PET-OMat-S (machine-learned potential) predicts that BaMnOsO6 [P-31m] has a mean atomic volume of 15.3 Å³ per atom. PET-OMAD-S (machine-learned potential) gives monoclinic Mg<sub>2</sub>Zn<sub>2</sub>CdSe<sub>4</sub>Te [Cm, no. 8] (R3m ordering, 20% unlike pairs) a mean atomic volume of 26.2 Å³ per atom. DFT (PBEsol) predicts that Mg2PbCl6 [P-31m] has a mean atomic volume of 24.7 Å³ per atom. PET-OMat-S (machine-learned potential) predicts that rhombohedral Pb<sub>7</sub>S<sub>5</sub>Se<sub>2</sub> [R-3m, no. 166] has a mean atomic volume of 27.9 Å³ per atom. OFR2 predicts that orthorhombic Ta<sub>4</sub>Mo<sub>3</sub>Ir [Pmmm, no. 47] has a mean atomic volume of 16.3 Å³ per atom. DFT-LDA predicts that NiRhPdGa [F-43m] (-2% biaxial strain in the (001) plane) has a mean atomic volume of 12.6 Å³ per atom. DFT (PBEsol) gives hexagonal Ti<sub>2</sub>HfC [P6<sub>3</sub>/mmc, no. 194] a mean atomic volume of 14.9 Å³ per atom. DFT (r2SCAN) gives cubic NbCoCu<sub>4</sub> [F-43m, no. 216] ((001) in-plane biaxial strain of +1.5%) a mean atomic volume of 12.5 Å³ per atom. DFT (r2SCAN) predicts that YPt2Pb [P63/mmc] has a mean atomic volume of 21.1 Å³ per atom. r2SCAN+rVV10 predicts that monoclinic SnGe<sub>3</sub>Se<sub>3</sub>Te [Pm, no. 6] has a mean atomic volume of 25.9 Å³ per atom. DFT (PBEsol) predicts that Ru8Ge [I4/mmm] has a mean atomic volume of 13.5 Å³ per atom. hybrid DFT (HSE06) gives rhombohedral Cd<sub>4</sub>BeSTe<sub>4</sub> [R3m, no. 160] a mean atomic volume of 30.6 Å³ per atom. DFT (r2SCAN) predicts that Pb3MoO6 [C2/m] has a mean atomic volume of 15.5 Å³ per atom. PET-OMat-S (machine-learned potential) predicts that monoclinic W<sub>2</sub>Mo<sub>2</sub>CrC<sub>5</sub> [Pm, no. 6] (Amm2 ordering, 25% unlike pairs) has a mean atomic volume of 10.1 Å³ per atom. Measurements on unstrained LiLa2RuO6 (P21/c) find a volume of 12.20 Å³/atom (diffraction). DFT (r2SCAN) gives double perovskite LiLa<sub>2</sub>RuO<sub>6</sub> ((001) in-plane biaxial strain of +2.4%) a mean atomic volume of 12.6 Å³ per atom. DFT (PBEsol) gives cubic Lu<sub>3</sub>S<sub>4</sub> [I-43d, no. 220] a mean atomic volume of 18.5 Å³ per atom. SCAN+rVV10 predicts that hexagonal Ba<sub>5</sub>Zn<sub>6</sub> [P-6m2, no. 187] has a mean atomic volume of 29.9 Å³ per atom. TPSS gives trigonal Ga<sub>2</sub>NSb [P3m1, no. 156] (at 15 GPa) a mean atomic volume of 15.9 Å³ per atom. SevenNet-0 (machine-learned potential) gives monoclinic Sr<sub>2</sub>AlNbO<sub>6</sub> [C2/m, no. 12] a mean atomic volume of 12.2 Å³ per atom. PET-OMat-S (machine-learned potential) gives orthorhombic Al<sub>4</sub>Co [Cmmm, no. 65] a mean atomic volume of 15.0 Å³ per atom. MACE-MPA-0 (machine-learned potential) predicts that orthorhombic Fe<sub>5</sub>Co<sub>6</sub>In [Immm, no. 71] ((001) in-plane biaxial strain of +0.8%) has a mean atomic volume of 12.4 Å³ per atom. DFT (r2SCAN) gives tetragonal YPd<sub>5</sub>Se [P4/mmm, no. 123] (+3% strain applied along the [001] axis) a mean atomic volume of 17.5 Å³ per atom. vdW-DF2 gives rhombohedral SnSeHBr [R3m, no. 160] a mean atomic volume of 23.2 Å³ per atom. SevenNet-l3i5 (machine-learned potential) gives tetragonal LaCu<sub>2</sub>O<sub>4</sub> [I4<sub>1</sub>/a, no. 88] a mean atomic volume of 12.3 Å³ per atom.